DFT-r2SCAN predicts that Ca2C [P4/mmm] has a volume of 28.4 Å³/atom.
DFT-r2SCAN predicts that Mo6 Na1 Te8 [R-3] has a volume of 25.6 Å³/atom.
DFT-r2SCAN predicts that C2 S2 Ta3 [P-3m1] has a volume of 15.8 Å³/atom.
r²SCAN+rVV10 gives TcIrB4 [Pmma] a volume of 9.1 Å³/atom.
r²SCAN+rVV10 predicts that I2 Pb3 Se3 Sn1 [R3m] has a volume of 32.6 Å³/atom.
DFT-PBE predicts that Ca1 In5 Sn2 [I4/mmm] has a volume of 27.5 Å³/atom.
r²SCAN+rVV10 predicts that Au1 Pd4 Se2 Tl2 [P4/mmm] has a volume of 19.6 Å³/atom.
DFT-PBEsol gives Al1 Pd1 Y2 [Fm-3m] a volume of 22.1 Å³/atom.
DFT-r2SCAN gives Ga5 Pt1 Sc1 [P4/mmm] a volume of 17.3 Å³/atom.
r²SCAN+rVV10 predicts that Au1 Sc1 Si1 [P-6m2] has a volume of 17.5 Å³/atom. As measured, it has a volume of 17.42 Å³/atom (diffraction).
DFT-r2SCAN predicts that Li1 O3 Rb1 Ti1 [Cmcm] has a volume of 13.2 Å³/atom.
DFT-r2SCAN predicts that C3 Hf2 Sc1 [I4/mmm] has a volume of 12.5 Å³/atom.
r²SCAN+rVV10 gives H7 P1 Si7 [P1] a volume of 15.1 Å³/atom.
DFT-r2SCAN gives Be1 Pd1 [P2_13] a volume of 11.5 Å³/atom. When Be1 Pd1 (Pm-3m) is measured, the volume is 11.13 Å³/atom (diffraction).
DFT-r2SCAN gives Cd1 Cs1 Se3 Y1 [Cmcm] a volume of 32.1 Å³/atom. In experiments on it, the volume is 30.91 Å³/atom (153 K, diffraction).
DFT-r2SCAN predicts that Al1 Sc2 [P6_3/mmc] has a volume of 21.3 Å³/atom.